| compound | symmetry | system | expt. | functional | result |
|---|---|---|---|---|---|
| Rb₂CaCdBr₆ (rubidium calcium cadmium bromide) | Fm3̄m, cubic | - | - | DD-RSH-CAM with spin-orbit coupling | offset of the lowest direct gap above the band gap calculated with DD-RSH-CAM 0.00 eV |
| (C₂H₈N)₂(Br₂)Br₂ | Pmna, orthorhombic | - | - | r2SCAN+rVV10 | magnetic moment 0.0 μB/atom |
| RbTiCl3 | P-6m2 | - | - | DFT (PBE) | highest magnetic moment on any atom 0.70 μ_B; magnetization 0.00 T; energy change from FM to the most stable non-FM ordering -4 meV per magnetic atom |
| AgSbO3 | Fd-3m | - | optical gap 2.3 eV (at room temperature, by spectroscopic ellipsometry, on a polished pressed pellet) | evGW0 | theoretical band gap 2.8 eV |
| Li₂MnSi (lithium manganese silicide) | P4/nmm, tetragonal | - | - | DFT (r2SCAN) | density ρ 2.90 g/cm3; cohesive energy (E_coh) 3.07 eV per atom |
| KLaO₂ (potassium lanthanum oxide) | R3̄m, rhombohedral | gap: HSE06, wavelength: 589, thickness: 500 | - | an independent-particle absorption spectrum (r2SCAN, shifted to HSE06's gap) | reciprocal dispersive power 36.6 |
| Lu₂Te₃ (lutetium telluride) | R3̄m, rhombohedral | - | - | HSE06+D3 | theoretical band gap 1.2 eV |
| Li₂CdAl₂Te₅ (lithium cadmium aluminum telluride) | P3m1, trigonal | - | - | HSEsol | theoretical band gap 1.1 eV |